Compound; Space group; System; Functional; Result; measured
PuRu2; Fd-3m; -; PBE; "site magnetic moment (max.) 4.73 Bohr magnetons; volume magnetization μ_0M 0.88 T; absolute value of the spin polarization at E_F 53 %; FM stabilisation energy against the most favourable competing order 25 meV per magnetic atom"; -
AlNi4Sc; P4/mmm; -; r2SCAN; bulk modulus 165 GPa; -
BaRuO3; P63/mmc; -; r2SCAN; "crystal density 6.56 g/cm^3; energy relative to competing phases 25 meV atom⁻¹; E_coh 5.39 eV per atom"; -
Co4Fe3Ga; Im-3m; -; PBE; "site magnetic moment (max.) 2.82 Bohr magnetons; volume magnetization μ_0M 1.79 T; absolute value of the spin polarization at E_F 22 %; FM stabilisation energy against the most favourable competing order 136 meV per magnetic atom"; -
AuSnY; R3m; -; LDA; "crystal density 9.62 g/cm^3; Fermi-level density of states 0.09 per eV per atom"; -
KCd2Zn2Sb3; P63/mmc; -; r2SCAN+rVV10; calculated E_g (direct) 0.14 eV; -
BrCsO3Sb2; Fmm2; -; r2SCAN+rVV10; "crystal density 4.65 g/cm^3; E_coh 3.94 eV per atom"; -
half-Heusler LiNZn; -; -; G₀W₀@r2SCAN, before the exciton; calculated G₀W₀ quasiparticle gap (excitonic effects neglected) 2.00 eV; -
Rb2LiAlF6; P-3m1; -; r2SCAN0; formation enthalpy -3.53 eV per atom; -
Cr2Mn2NiSe6; R-3; -; r2SCAN; formation enthalpy -0.77 eV per atom; -
Be5Na2P4; P-4m2; -; PBE; calculated E_g (direct) 0.81 eV; -
As2CuFeNa2; Ibam; -; r2SCAN+rVV10; magnetic moment 0.00 μ_B/atom; -
O6TaTiY; Pc; -; r2SCAN; bulk modulus 172 GPa; -
AuKSe; Cmcm; -; r2SCAN+rVV10; "crystal density 6.11 g/cm^3; energy relative to competing phases -28 meV atom⁻¹; E_coh 3.28 eV per atom"; -
GaNTi2 MAX phase; -; -; r2SCAN; "crystal density 5.78 g/cm^3; energy relative to competing phases -48 meV atom⁻¹; E_coh 5.57 eV per atom; Fermi-level density of states 0.41 per eV per atom"; density = 5.75 g/cm³ (hexagonal, calculated from lattice parameters)
LiSrP; P63/mmc; -; an optimally tuned hybrid (PBE-based, with a spin-orbit correction); calculated E_g^dir − E_g (optimally tuned hybrid) 0.10 eV; -
BC3Ca2N3; R3m; -; r2SCAN; magnetic moment 0.00 μ_B/atom; -
AsCd3I3; Cm; -; r2SCAN+rVV10; atomic volume 36.6 A^3/atom; -
As5Cs2K3Zn5; Cm; -; r2SCAN+rVV10; formation enthalpy -0.57 eV per atom; -
BaNNbO2; Pmc21; -; r2SCAN+rVV10; formation enthalpy -2.62 eV per atom; -
Cl3GaI4Tc; P21/m; -; r2SCAN+rVV10; "site magnetic moment (max.) 1.95 Bohr magnetons; volume magnetization μ_0M 0.00 T; FM stabilisation energy against the most favourable competing order -98 meV per magnetic atom"; -
BeNi2V; Fm-3m; non-spin-polarized; r2SCAN; "modulus of rigidity (G) 35 GPa; Young's modulus 100 GPa"; -
In(OH)3; R3c; -; HSE06; calculated bandgap energy 4.70 eV; In(OH)3 (cubic, Im-3): band gap = 4.99 eV (powder, UV-vis diffuse reflectance)
Cu2I3Tl; Cmcm; -; HSE06; calculated E_g (direct) 2.88 eV; -
BaCo2OS2; Pmmn; -; r2SCAN; magnetic moment 0.00 μ_B/atom; -
BCr2F9; P4132; -; r2SCAN+U+rVV10; "crystal density 3.19 g/cm^3; energy relative to competing phases 92 meV atom⁻¹"; -
Bi3Li3Mg5Sn; R3m; -; HSE06; calculated bandgap energy 0.90 eV; -
Fe2H6N2Se3; R32; -; r2SCAN; "site magnetic moment (max.) 3.38 Bohr magnetons; volume magnetization μ_0M 0.00 T; FM stabilisation energy against the most favourable competing order -478 meV per magnetic atom"; -
Cl6NaTi2; Fdd2; -; PBE; "crystal density 2.51 g/cm^3; energy relative to competing phases 49 meV atom⁻¹; E_coh 3.87 eV per atom; Fermi-level density of states 0.56 per eV per atom"; -
Cu2KS4Ta; Ama2; -; r2SCAN; formation enthalpy -1.01 eV per atom; -
TaTe4Ti; P-3m1; -; r2SCAN+rVV10; formation enthalpy -0.61 eV per atom; -
ordered In0.75Ga0.25Br; Pm; -; HSE06; calculated E_g (direct) 1.66 eV; -